Compound & Space group & Case & expt. & Theory & Calculated band gap [eV] \\
\hline
Cu2GaAlO4 & P-3m1 & - & CuAl0.5Ga0.5O2 (alloy, R-3m): band gap 2.84 eV (optical absorption) & GW (G0W0 from PBE) & 2.56 \\
Ge3Cl8 & P21/c & uniaxially strained by -0.8% along [010] & - & LDA & 1.45 \\
K2NiF4-type Sr2HfO4 & - & (100) plane strained biaxially by -1.6% & - & HSE06@PBE & 5.46 \\
MgHgZn2O4 & P3m1 & +2.25% [0001]/[1-100] shear strain & - & r2SCAN0 & 1.82 \\
Nb2Mo2CN3 & P3m1 & - & - & SCAN & 0.00 \\
CFTS & Fmm2 & - & Cu2FeSnS4 (I-42m): band gap 1.3 eV & HSE03 & 1.00 \\
ZrCrN2 & P-6 & on the lattice of ZrWN2 & - & PBEsol & 0.00 \\
Mg4SeTe3 & P3m1 & +1.5% biaxial strain in the (0001) plane & - & LDA & 1.78 \\
lanarkite-type dilead molybdate & - & uniaxially strained by -1% along [010] & unstrained Pb2MoO5 (C2/m): band gap 4.25 eV (single crystal, optical absorption edge) & r2SCAN & 3.03 \\
GaTaCl8 & P2 & - & - & PBEsol0 & 4.65 \\
YScGaN3 & Imm2 & - & - & r2SCAN & 1.39 \\
La2TiMnO6 & Fm-3m & - & - & AM05 & 0.00 \\
trigonal Se & P3221 & -2.25% uniaxial strain along [11-20], other dimensions held & unstrained Se (grey (trigonal), P3121): band gap 1.8 eV & GLLB-SC & 1.44 \\
Al2PAs & P-4m2 & - & - & PBE & 1.31 \\
Ba2ZnMoO6 & Fm-3m & - & - & r2SCAN & 2.54 \\
HgGeBr6 & - & isolated sheet & - & GLLB-SC & 2.79 \\
PtPdS4 & P21/c & - & - & HSE06@PBE & 1.11 \\
MoCrB4 & P6/mmm & - & - & WC & 0.00 \\
WCrO6 & P4/mmm & (001) plane strained biaxially by -3% & - & r2SCAN & 0.00 \\
Y2Sc3AlN6 & C2/m & at 10 GPa & - & r2SCAN & 0.49 \\
AlCdInO4 & R3m & at 7.5 GPa & - & HSEsol & 2.62 \\
Ge3Si5 & Amm2 & - & - & PBEsol & 0.22 \\
β-quartz germanium dioxide & P6222 & - & GeO2 (rutile, P42/mnm): band gap 4.6 eV (single crystal, spectroscopic ellipsometry) & HSE06@PBE & 4.86 \\
Al4PAs2Sb & Pm & (010) plane strained biaxially by -1.5% & - & HSE06@PBE & 1.49 \\